Simulation summary

Task: estimate the optB88-vdW result for SrZrO3 in R-3.
Answer: atomic volume 15.1 Å³ per atom
Experimentally, SrZrO3 (Pnma) has a volume of 13.79 Å³/atom (diffraction).

Task: estimate the r²SCAN result for IrNi5 in Cmmm.
Answer: electronic DOS in a window of about ±0.2 eV centered on the Fermi energy 1.174 states/eV per atom, spin polarization near E_F -67.15 % and maximum local spin moment 0.792 μB

Task: estimate the rVV10 result for Ge2Sn3C3 in Pm (uniaxial [100] strain of +0.75%).
Answer: computed bandgap energy 0.00 eV

Q: What does r²SCAN give for BaTiRuO6 in P312?
A: The length of lattice vector a is 5.191 Å, the unit-cell parameter c is 5.686 Å, the crystal density is 4.783 g/cm3 and the average nearest-neighbor distance ⟨d_NN⟩ is 2.006 Å.